formula	space group	system	theory	result	experiment
AgAl$_4$Co$_3$	No. 123	at 1.5 GPa	HLE17	density of states within about 0.2 eV of the Fermi level 0.508 states/eV per atom	-
Ni$_2$ScTi	No. 123	-	r2SCAN-L	density of states within about 0.2 eV of the Fermi level 0.972 states/eV per atom; mean Fermi velocity 3.305 10⁵ m/s	-
A15 Mo$_3$Pt	No. 223	-1% biaxial strain in the (001) plane	DFT (r2SCAN)	density of states within about 0.2 eV of the Fermi level 0.997 states/eV per atom; energy relative to the unstrained cell 5.584 meV/atom; mean in-plane stress, positive in tension -5.881 GPa	-
Co$_2$NiSn	No. 123	on the lattice of Co2NiGa	DFT (LDA)	density of states within about 0.2 eV of the Fermi level 1.281 states/eV per atom; mean Fermi velocity 1.901 10⁵ m/s; spin polarisation near the Fermi level -30.75 %; largest spin moment on one atom 0.671 μB	-
Pt$_3$Ta$_4$	No. 191	-	HSEsol	density of states within about 0.2 eV of the Fermi level 0.370 states/eV per atom	-
CHf$_3$N$_2$Zr	No. 160	+1.5% uniaxial strain along [11-20]	DFT (r2SCAN)	density of states within about 0.2 eV of the Fermi level 0.397 states/eV per atom	-
In$_3$S$_4$	No. 65	-	LDA+SOC	density of states within about 0.2 eV of the Fermi level 0.138 states/eV per atom	-
AlGaTa$_6$	No. 38	-	DFT-PBEsol	density of states within about 0.2 eV of the Fermi level 0.501 states/eV per atom	-
Al$_2$Ir	No. 225	-	WC	density of states within about 0.2 eV of the Fermi level 0.418 states/eV per atom; mean Fermi velocity 8.480 10⁵ m/s	-
Ru$_2$Sb$_3$	No. 167	-	HSE12	density of states within about 0.2 eV of the Fermi level 0.442 states/eV per atom	-
Pd$_5$Zn$_3$	No. 65	-1.5% biaxial strain in the (010) plane	DFT-PBEsol	density of states within about 0.2 eV of the Fermi level 0.353 states/eV per atom; energy relative to the unstrained cell 4.740 meV/atom; mean in-plane stress, positive in tension -3.722 GPa	-
L12 Fe$_3$Ga	No. 221	-1.5% uniaxial strain along [111]	PBEsol+SOC	density of states within about 0.2 eV of the Fermi level 0.572 states/eV per atom; largest spin moment on one atom 2.290 μB; largest orbital moment on one atom, in size 0.059 μB	unstrained Fe3Ga (Fm-3m): ordered moment 2.5 μB (for Fe)
Cr$_2$Si$_2$Y	No. 139	+2% biaxial strain in the (001) plane, other dimensions held	DFT-PBEsol	density of states within about 0.2 eV of the Fermi level 0.482 states/eV per atom; largest spin moment on one atom 2.049 μB; energy relative to the unstrained cell 10.27 meV/atom; mean in-plane stress, positive in tension 5.061 GPa	-
C$_2$Hf$_5$P$_2$Zr	No. 38	-1.5% biaxial strain in the (100) plane	DFT (r2SCAN)	density of states within about 0.2 eV of the Fermi level 0.309 states/eV per atom; energy relative to the unstrained cell 7.921 meV/atom; mean in-plane stress, positive in tension -5.441 GPa	-
Ga$_2$NSc$_6$	No. 225	-	DFT (LDA)	density of states within about 0.2 eV of the Fermi level 0.838 states/eV per atom	-
TiCoGe	P-62m	+0.8% uniaxial strain along [0001]	DFT-PBEsol	density of states within about 0.2 eV of the Fermi level 0.801 states/eV per atom; spin polarisation near the Fermi level 2.99 %; largest spin moment on one atom 0.066 μB; energy relative to the unstrained cell 0.442 meV/atom; uniaxial stress, positive in tension 1.398 GPa	-